Simulation summary

formula  space group  case  theory  remark  result  experimental value
Ca2Pt3PdZn4  C222  Cu substituting for Zn (site 2 of 3), 1 in 12  r2SCAN meta-GGA  -  electronic DOS in a window of about ±0.4 eV centered on the Fermi energy 0.268 states/eV per atom  -
trigonal Hf₃Rh₂PdAl₃  No. 157  Hf_Al[0], 27-atom cell  HSE12s  -  electronic DOS in a window of about ±0.4 eV centered on the Fermi energy 0.426 states/eV per atom  -
trigonal HfZrTaS₆  No. 149  -  rVV10  -  electronic DOS in a window of about ±0.4 eV centered on the Fermi energy 0.423 states/eV per atom  -
monoclinic Ti₃Bi  No. 5  V_Bi[0], 32-atom cell  r2SCAN+D3(BJ)-ATM  -  electronic DOS in a window of about ±0.4 eV centered on the Fermi energy 1.029 states/eV per atom  -
trigonal CoCuSnBi  No. 156  -  HSEsol  -  electronic DOS in a window of about ±0.4 eV centered on the Fermi energy 0.440 states/eV per atom  -
tetragonal Ti₂MoPd  No. 123  Re_Mo, 1 in 8  MS-PBEl  -  electronic DOS in a window of about ±0.4 eV centered on the Fermi energy 0.708 states/eV per atom  -
face-centered cubic rhodium  -  Mg_Rh, 1 in 27  BEEF-vdW  -  electronic DOS in a window of about ±0.4 eV centered on the Fermi energy 1.540 states/eV per atom  -
L21 HfCu₂Al  -  V_Al[0], 32-atom cell  r2SCAN meta-GGA  -  electronic DOS in a window of about ±0.4 eV centered on the Fermi energy 0.301 states/eV per atom  -
hexagonal Laves phase Be₂W  -  Zr_W, 1 in 12  HISS  -  electronic DOS in a window of about ±0.4 eV centered on the Fermi energy 0.204 states/eV per atom  -
tetragonal TiAu₄Zn₃  No. 123  Cd_Au, 1 in 16  HSE06 hybrid DFT  doubtful: it relaxed to a cell whose proportions differ from the given one's by over 8%  electronic DOS in a window of about ±0.4 eV centered on the Fermi energy 0.367 states/eV per atom  -
orthorhombic Ti₄Fe₃Ni  No. 47  -  r2SCAN+SOC  -  electronic DOS in a window of about ±0.4 eV centered on the Fermi energy 0.716 states/eV per atom  -
tetragonal La₈Ge₅As  No. 82  Cᵢ[0], 28-atom cell  DFT (PBEsol)  -  electronic DOS in a window of about ±0.4 eV centered on the Fermi energy 0.616 states/eV per atom  -
monoclinic Zr₂Ti₅NiSi₈  No. 6  V_Si[0] (site 1 of 8), 32-atom cell  DFT-LDA  -  electronic DOS in a window of about ±0.4 eV centered on the Fermi energy 0.603 states/eV per atom  -
orthorhombic Zr₄GaC₂  No. 63  -  DFT-LDA  -  electronic DOS in a window of about ±0.4 eV centered on the Fermi energy 0.530 states/eV per atom  -
marcasite-type ruthenium dinitride  -  -  DFT (PBEsol)  -  electronic DOS in a window of about ±0.4 eV centered on the Fermi energy 0.482 states/eV per atom  -
hexagonal trivanadium tetrasulfide  No. 176  Br_S (4-fold site), 12.5% Br  r2SCAN meta-GGA  -  electronic DOS in a window of about ±0.4 eV centered on the Fermi energy 0.411 states/eV per atom  -
orthorhombic Ti₃Nb₂Ru₆Al  No. 25  Ta_Ti (next to 8 Ru), 1 in 6  HSE06 hybrid DFT  doubtful: the average over energy may be far from the value at the Fermi level itself, and can even change the other way  electronic DOS in a window of about ±0.4 eV centered on the Fermi energy 0.323 states/eV per atom  -
hexagonal MnNi₃  No. 194  Co_Mn, 1 in 6  HSE06 hybrid DFT  doubtful: the cells may be in different spin or electronic states, so their differences needn't come from the stated change  electronic DOS in a window of about ±0.4 eV centered on the Fermi energy 0.274 states/eV per atom; spin polarization near the Fermi level -29.89 %; net spin magnetization integrated over the cell 36.85 Bohr magnetons; largest local magnetic moment (spin contribution) 4.053 Bohr magnetons  -
tetragonal VRuMo₂O₁₀  No. 75  Vac_O[0] (next to 1 V), 28-atom cell  HSE06 hybrid DFT  -  electronic DOS in a window of about ±0.4 eV centered on the Fermi energy 0.081 states/eV per atom; largest local magnetic moment (spin contribution) 1.459 Bohr magnetons  -
cubic TaRuCoAl  No. 216  Ir_Co, 1 in 8  DFT-LDA  -  electronic DOS in a window of about ±0.4 eV centered on the Fermi energy 0.717 states/eV per atom; spin polarization near the Fermi level 12.10 %; net spin magnetization integrated over the cell 3.662 Bohr magnetons; largest local magnetic moment (spin contribution) 0.808 Bohr magnetons  -
tetragonal dicobalt boride  No. 140  -  DFT (PBEsol)  -  electronic DOS in a window of about ±0.4 eV centered on the Fermi energy 1.058 states/eV per atom; spin polarization near the Fermi level -47.57 %; largest local magnetic moment (spin contribution) 0.961 Bohr magnetons  ordered moment = 0.764 μB (for Co, saturation magnetization)
hexagonal BaAuGe  No. 194  -  BEEF-vdW  -  electronic DOS in a window of about ±0.4 eV centered on the Fermi energy 0.736 states/eV per atom  -
tetragonal TaSiC₂  No. 115  V_C[0] (next to 2 Si and 2 Ta), 32-atom cell  HSE06 hybrid DFT  -  electronic DOS in a window of about ±0.4 eV centered on the Fermi energy 0.250 states/eV per atom  -
La4Pt3Cu  Pmm2  Al substituting for Pt (site 3 of 3), 1 in 12  BEEF-vdW  -  electronic DOS in a window of about ±0.4 eV centered on the Fermi energy 0.848 states/eV per atom  -
orthorhombic Zr₂N₂Te  No. 63  -  r2SCAN meta-GGA  -  electronic DOS in a window of about ±0.4 eV centered on the Fermi energy 0.094 states/eV per atom  -
Hf2ZrNbS8  Pm  -  DFT-LDA  -  electronic DOS in a window of about ±0.4 eV centered on the Fermi energy 0.324 states/eV per atom  -
palladosilicide (palladium silicide)  -  -  DFT (PBEsol)  -  electronic DOS in a window of about ±0.4 eV centered on the Fermi energy 0.216 states/eV per atom; aggregate Young's modulus Y (VRH) 168.4 GPa; C11 278.1 GPa; C12 181.2 GPa; C13 179.2 GPa; C33 222.1 GPa  -
SrPdGe3  I4mm  neutral Xe interstitial, 25-atom cell  r2SCAN+D3(BJ)+SOC  -  electronic DOS in a window of about ±0.4 eV centered on the Fermi energy 0.290 states/eV per atom  -
tetragonal La₂Pd₃AgP₄  No. 115  -  optB86b-vdW  -  electronic DOS in a window of about ±0.4 eV centered on the Fermi energy 0.341 states/eV per atom  -
orthorhombic YNiGa  No. 62  -  HSE06 hybrid DFT  -  electronic DOS in a window of about ±0.4 eV centered on the Fermi energy 0.510 states/eV per atom  -
cubic AuIn₂  No. 225  Ag_In, 3.12% Ag  MVS  doubtful  electronic DOS in a window of about ±0.4 eV centered on the Fermi energy 0.346 states/eV per atom  -
Nb2Pt9Au  P4/mmm  -  MVS  -  electronic DOS in a window of about ±0.4 eV centered on the Fermi energy 0.449 states/eV per atom  -